formula  symmetry  case  theory  remark  result  measured
Se2 Sr1  #15  -  AM05  -  atomic volume 28.7 Å³/atom  -
Cs1 I2  #12  +6.75% shear strain between [010] and [100]  MACE-MPA-0+D3(BJ) (machine-learned potential)  -  E_strain 1.480 meV per atom; shear stress component 0.136 GPa  -
Ag1 Ba1 In2 Zn1  #107  -  SevenNet-l3i5 (machine-learned potential)  -  arithmetic mean of the Voigt and Reuss shear moduli 11.79 GPa; isotropic Young's modulus in the Voigt–Reuss–Hill (VRH) scheme 32.09 GPa; C11 51.26 GPa; C12 24.92 GPa; C13 35.45 GPa; C33 59.42 GPa  -
TiRuTe  F-43m  -  PET-OMat-S+D3(BJ) (machine-learned potential)  -  directionally averaged lattice thermal conductivity κ_L at 300 K 28.11 W/(m·K); average lattice thermal conductivity of the isotopically pure crystal at 300 K 30.31 W/(m·K)  -
Fe5 Ga1  #12  +2.4% uniaxial strain along [010], other dimensions held  PBEsol  without LO-TO splitting  ω_max(Γ) 327 cm-1  -
Al2 In1 Mn1  #139  -  PBEsol  -  lowest optical-branch frequency at the BZ center (negative for an imaginary mode) 111.1 cm-1  -
cubic trivanadium silicide  -  -2% uniaxial strain along [110]  PBEsol  -  atomic volume 12.5 Å³/atom  unstrained V3Si (Pm-3n): volume = 13.03 Å³/atom (diffraction)
B2 In1 N4 Sc1  #121  -  rVV10  -  theoretical minimum direct energy gap 2.305 eV  -
cristobalite-type PNO  #24  +0.8% uniaxial strain along [100]  PBEsol  -  atomic volume 12.7 Å³/atom  -
PtNi  R-3m  -  TM  -  atomic volume 13.1 Å³/atom  -
K3 O1 Rb3 Te2  #42  -  DD-RSH-CAM  -  theoretical electronic band gap 2.94 eV  -
Hf1 Pt3 S8  #164  +3% biaxial strain in the (0001) plane  MACE-MPA-0+D3(BJ) (machine-learned potential)  -  lowest optical-branch frequency at the BZ center (negative for an imaginary mode) 18.86 cm-1  -